Simulation summary

* HfNbMo2 (P2/m): GGA-PBEsol density 11.34 g/cm³, mean distance to the nearest neighbour 2.737 Å, lattice constant a 2.885 Å, lattice constant b 4.432 Å, lattice constant c 5.381 Å, β of the conventional cell 99.42 °
* ordered Si$_{0.5}$Ge$_{0.5}$ (#156), -2% axial strain in the [0001] direction: PET-OMAD-S (machine-learned potential) (remark: without LO-TO splitting) highest zone-center phonon 477 cm⁻¹; vs measured: Si0.5Ge0.5 (diamond-type random alloy, Fd-3m): highest zone-centre phonon 490 cm⁻¹ (film, 300 K, Raman scattering)
* ZnS (zinc sulfide) (#186), under a pressure of 12 GPa, starting symmetry P63mc: GGA-PBEsol density 4.729 g/cm³, mean distance to the nearest neighbour 2.230 Å, shortest distance from Zn to another atom 2.228 Å; vs measured: ZnS (phase not stated) at ambient pressure: density 4 g/cm³ (powder, typical pigment grade)
* MnCl$_2$ (manganese(II) chloride) (#12), -3% (001) biaxial strain, out-of-plane dimension fixed: rev-vdW-DF2 (remark: doubtful) hole mass (harmonic mean over directions) 1.566 m_e
* Al$_3$P$_2$As (#156), -3.6% axial strain in the [0001] direction: HSE06@PBE computed band gap 1.92 eV
* W2MoTe2SSe3, sheet, -1.5% biaxial strain in its plane: GGA-PBE (remark: doubtful) electron affinity 3.45 eV
* CaPbTi2O6 (P4mm), +2.4% uniaxial strain along [110], other dimensions held: GGA-PBEsol hole mass (harmonic mean over directions) 0.882 m_e, energy relative to the unstrained cell 5.633 meV/atom, uniaxial stress, positive in tension 6.555 GPa
* MnCa$_2$O$_3$F (#129): r²SCAN magnetic moment 0.57 μB per atom
* FeGd$_2$B$_4$ (#72): PBE+U formation energy 0.06 eV per atom
* Zn$_2$NiTi (#225): MACE-MPA-0 (machine-learned potential) formation energy -0.22 eV per atom
* ZnGeN$_2$ (zinc germanium nitride) (#187), under 8 GPa: PBE+D3(BJ) change in volume -8.526 %
* YTh (#221): SevenNet-0 (machine-learned potential) volume 32.1 Å³ per atom
* rocksalt zirconium nitride: GGA-PBE bulk modulus 250 GPa; vs measured: bulk modulus 248 GPa
* ZrSe$_2$ (zirconium diselenide) (#14): r²SCAN formation energy -1.47 eV per atom
* CaSrNCl (#160): GGA-PBEsol formation energy -1.80 eV per atom
* ordered Mo$_{0.25}$W$_{0.75}$S$_2$ (#160), ε$_{biax}$ = -2.25% in the (0001) plane: HSE computed smallest direct gap 2.029 eV; vs measured: Mo0.25W0.75S2 (alloy, P63/mmc): optical gap 1.9 eV (1 layer, reflectance contrast at room temperature)
* GeTe (germanium telluride), two-dimensional (2D) nanosheet: GGA-PBEsol mean in-plane Young's modulus of the sheet 49.56 N/m
* Zn$_3$Mn (#123), +2.25% (100) biaxial strain, out-of-plane dimension fixed: GGA-PBE magnetic moment 0.00 μB per atom
* hafnium tantalum molybdenum silicide HfTaMoSi6 (No. 3): SCAN computed band gap 0.00 eV
* Al$_2$YScO$_6$ (#121): PBEsol+U hole mass (harmonic mean over directions) 1.042 m_e
* L12-ordered PtFe$_3$, ε$_{biax}$ = +2.4% in the (001) plane: GGA-PBEsol magnetic moment 2.09 μB per atom; vs measured: unstrained PtFe3 (Cu3Au (L1_2) type, ordered, Pm-3m): saturation moment per atom 2.2 μB (extrapolated to 0 K, magnetization)
* In$_2$Ni (#164): GGA-PBEsol (remark: doubtful: the cell is unstable against strain in DFT) elastic constant C11 72.67 GPa, elastic constant C12 82.55 GPa, elastic constant C13 59.82 GPa, elastic constant C33 151.8 GPa, elastic constant C44 -7.02 GPa
* NbAlCa$_2$O$_6$ (#123): GGA-PBE (remark: doubtful) electron effective mass 0.41 electron masses
* ZrNbO$_4$ (#115): TPSS density of states within about 0.2 eV of the Fermi level 0.643 states/eV per atom